Simulation summary

Within EAM (force field), tetragonal Fe2MoTa4W (space group P4/mmm, no. 123) (1 + 1 superlattice) is found to have an elastic constant C44 of 88.78 GPa, a Poisson's ratio (Hill average) of 0.326, a longitudinal speed of sound in a polycrystal of 4.331 km/s, a transverse speed of sound in a polycrystal of 2.200 km/s and an elastic Debye temperature of 295.1 K.

Within MACE-MPA-0 (machine-learned potential), In3AsSb2 (space group F222) is found to have a volume of 26.6 Å³/atom.

Within r2SCAN meta-GGA, orthorhombic S4SnTi (space group P2221, no. 17) (2 + 2 superlattice) is found to have an electron effective mass of 0.90 m_e.

orthorhombic B2TiV (space group Amm2, no. 38) (1 + 1 superlattice) was studied in r²SCAN+rVV10, where its density of states within about 0.4 eV of the Fermi level equals 0.419 states/eV per atom.

Within HSE06 hybrid DFT, cubic BaFeO6RuSr (space group F-43m, no. 216) (1 + 1 superlattice) (remark: not the ground state) is found to have a density of 6.381 g/cm³, a mean distance to the nearest neighbour of 2.124 Å, a lattice constant a of 7.923 Å, a mean distance from Sr to its 12 nearest neighbours of 2.802 Å and a mean distance from Ba to its 12 nearest neighbours of 2.802 Å.

monoclinic NbSSe (space group C2/m, no. 12) was studied in HSE06+D3(BJ), where its volume equals 18.8 Å³/atom.

ThSi2-type Si2Y (space group I41/amd, no. 141) was studied in HSE12s, where its calculated band gap equals 0.00 eV. When Si2Y (phase not stated) is measured, the band gap is 0 eV (metallic, no gap).

Within HSE06 hybrid DFT, cubic perovskite NbO3Sr (space group Pm-3m, no. 221) (remark: doubtful: it includes the strain energy of another functional's geometry) is found to have a formation energy of -2.87 eV/atom.

3R-CuO2Sc was studied in DFT (PBEsol), where its volume equals 12.6 Å³/atom. Experimentally, it has a volume of 12.75 Å³/atom (diffraction).

MnSeS (space group P-3m1) (2 + 2 superlattice) was studied in r²SCAN+rVV10, where its density equals 4.704 g/cm³, its mean distance to the nearest neighbour equals 2.393 Å, its lattice constant a equals 3.466 Å, its lattice constant c equals 11.26 Å, its mean distance from S to its 3 nearest neighbours equals 2.353 Å and its mean distance from Se to its 3 nearest neighbours equals 2.473 Å.

Within HSE06+D3, InSeH (space group Pm) is found to have a calculated band gap of 2.25 eV.

Within optB88-vdW, orthorhombic Pt3Rb2S2Se2 (space group Cmmm, no. 65) (2 + 2 superlattice) is found to have a formation energy of -0.81 eV/atom.

hexagonal FeSe2Zr6 (space group P-62m, no. 189) was studied in MACE-MPA-0 (machine-learned potential), where its elastic constant C44 equals 69.81 GPa, its highest zone-centre vibration of the computed cell equals 189.8 cm⁻¹, its Poisson's ratio (Hill average) equals 0.336, its longitudinal speed of sound in a polycrystal equals 5.503 km/s, its transverse speed of sound in a polycrystal equals 2.732 km/s and its elastic Debye temperature equals 340.3 K.

Within DFT (PBEsol), RbZnAs (space group P63/mmc) (remark: doubtful: the gap is so narrow that the bands may be inverted) is found to have an electron effective mass of 0.04 m_e.

Within MACE-MPA-0 (machine-learned potential), hexagonal Ir3Nb (space group P63/mmc, no. 194) is found to have a volume of 15.1 Å³/atom. In experiments on Ir3Nb (Pm-3m), the volume is 14.72 Å³/atom (diffraction).

rhombohedral Cu2GaInO4 (space group R-3m, no. 166) (1 + 1 superlattice) was studied in HSE06 hybrid DFT, where its hole mass (harmonic mean over directions) equals 2.417 m_e.